Computed values

DFT-HSE06 gives a neutral vacant Se site (Va_Se) (site 1 of 2) in monoclinic Sn5HgSe6 [C2/m, no. 12] (36-atom simulation cell) a density of states within about 0.4 eV of the Fermi level of 0.113 states/eV per atom. DFT-PBEsol predicts that a film with its surfaces parallel to the (110) planes of VRu (thickness ~13 Å, Co replacing the outermost Ru atoms) has a net moment of 0.22 μB/atom. r²SCAN+D3(BJ)-ATM gives tetragonal Hf3Ge2 [P4/mbm, no. 127] a density of states within about 0.4 eV of the Fermi level of 0.604 states/eV per atom. optB88-vdW gives the (001) surface plane of monoclinic zinc diarsenide (thickness t = 3.9 Å) an ionization energy of 5.28 eV. DFT (LDA) gives hexagonal YNbN2 [P63/mmc, no. 194] (remark: doubtful: it includes the strain energy of another functional's geometry) an energy of formation of -2.10 eV/atom. DFT (LDA) predicts that the (110) surface plane of cubic MgAgBi [F-43m, no. 216] (thickness t = 7.0 Å) (remark: doubtful) has a density of states within about 0.2 eV of the Fermi level of 0.229 states/eV per atom. AK13 predicts that rhombohedral Mn3WO6 [R-3, no. 148] (remark: not the ground state) has a largest spin moment on one atom of 4.597 μB and a median energy of the optical transitions of 5.351 eV. Experiment gives Mn3WO6 (Ni3TeO6-type, R3) an ordered moment of 4.4 μB (for Mn, 5 K, neutron powder diffraction). HISS gives the (100) surface of KSr2RuO5 [Immm] (7.7 Å film) (remark: not the ground state; doubtful: this k-mesh is coarse for a metal) an ionization energy of 4.84 eV.